Calculated properties

Q: What does r²SCAN give for CsUF4 (space group Pnma) (remark: the magnetic order is undecided)?
A: The net spin moment is 0.50 μB per atom.

Task: estimate the r²SCAN result for LiRa2OsO6 (space group Fm-3m).
Answer: net spin moment 0.10 μB per atom

Task: estimate the r²SCAN result for ZnIrF7 (space group Imma).
Answer: net spin moment 0.00 μB per atom

Task: estimate the r²SCAN+rVV10 result for Bi2OCl2F2 (space group C2/m).
Answer: net spin moment 0.00 μB per atom

Task: estimate the r²SCAN+rVV10 result for CsUSe3 (space group Pm-3m).
Answer: net spin moment 0.00 μB per atom

Q: What does r²SCAN+rVV10 give for KPd2Br5 (space group C2/c)?
A: The net spin moment is 0.00 μB per atom.

Task: estimate the r²SCAN result for KLa2CuS4 (space group C2/m).
Answer: net spin moment 0.00 μB per atom

Q: What does r²SCAN give for RbVNiAs2 (space group P4/nmm)?
A: The net spin moment is 0.00 μB per atom.

Task: estimate the r²SCAN+U result for BaCo2V2O8 (barium cobalt vanadate) (space group R-3).
Answer: net spin moment 0.00 μB per atom

Task: estimate the r²SCAN result for YbNiH3 (space group Pm-3m).
Answer: net spin moment 0.00 μB per atom

Task: estimate the r²SCAN result for In2O3 (indium(III) oxide) (space group Pnma).
Answer: net spin moment 0.00 μB per atom

Q: What does r²SCAN give for Sr3Bi2Si3O12 (space group Ia-3d)?
A: The net spin moment is 0.00 μB per atom.

Task: estimate the r²SCAN result for HfTiO2 (space group P-6).
Answer: net spin moment 0.00 μB per atom

Task: estimate the HSEsol result for NbS4 (space group C2/m).
Answer: net spin moment 0.00 μB per atom

Q: What does GGA-PBE give for MoRe2Te4 (space group P-1)?
A: The net spin moment is 0.00 μB per atom.

Task: estimate the r²SCAN result for PbAu2O4 (space group I41/a).
Answer: net spin moment 0.00 μB per atom

Task: estimate the r²SCAN+U result for Sr2MnOF5 (space group C2/m).
Answer: net spin moment 0.00 μB per atom

Q: What does HSE06 give for cubic boron arsenide?
A: The net spin moment is 0.00 μB per atom.

Task: estimate the r²SCAN result for Mg2Cd3Pb4 (space group I4/mmm).
Answer: net spin moment 0.00 μB per atom

Task: estimate the rev-vdW-DF2 result for Tl2O (thallous oxide) (space group R-3m).
Answer: net spin moment 0.00 μB per atom

Q: What does r²SCAN+U give for BeCoSiO4 (space group I212121)?
A: The net spin moment is 0.00 μB per atom.

Task: estimate the r²SCAN result for TaNiOs2 (space group Cmcm).
Answer: net spin moment 0.00 μB per atom

Q: What does r²SCAN+rVV10 give for KIF (space group I4/mmm)?
A: The net spin moment is 0.00 μB per atom.

Q: What does HSE06 give for YZnInO4 (space group R3m)?
A: The net spin moment is 0.00 μB per atom.

Task: estimate the r²SCAN+rVV10 result for SbI3Cl8 (space group P-1).
Answer: net spin moment 0.00 μB per atom

Task: estimate the r²SCAN result for tusionite (MnSn(BO3)2).
Answer: net spin moment 0.00 μB per atom
In experiments on it, the saturation moment per atom is 0.502 μB (powder, in a saturating field, 1.8 K, saturation magnetization in fields up to 14 T).

Q: What does r²SCAN give for SrPd (space group Pnma)?
A: The net spin moment is 0.00 μB per atom.

Task: estimate the GGA-PBE result for Li4MnN5 (space group P-3).
Answer: net spin moment 0.00 μB per atom

Task: estimate the r²SCAN+rVV10 result for LiTlTe (space group Cmcm).
Answer: net spin moment 0.00 μB per atom

Task: estimate the GGA-PBE result for Heusler Fe2TiSb.
Answer: net spin moment 0.00 μB per atom

Q: What does HSE06 give for RbBa2CuC6 (space group P-6m2)?
A: The net spin moment is 0.00 μB per atom.

Task: estimate the vdW-DF3-opt2 result for Cs2NaAlP2 (space group Ibam).
Answer: net spin moment 0.00 μB per atom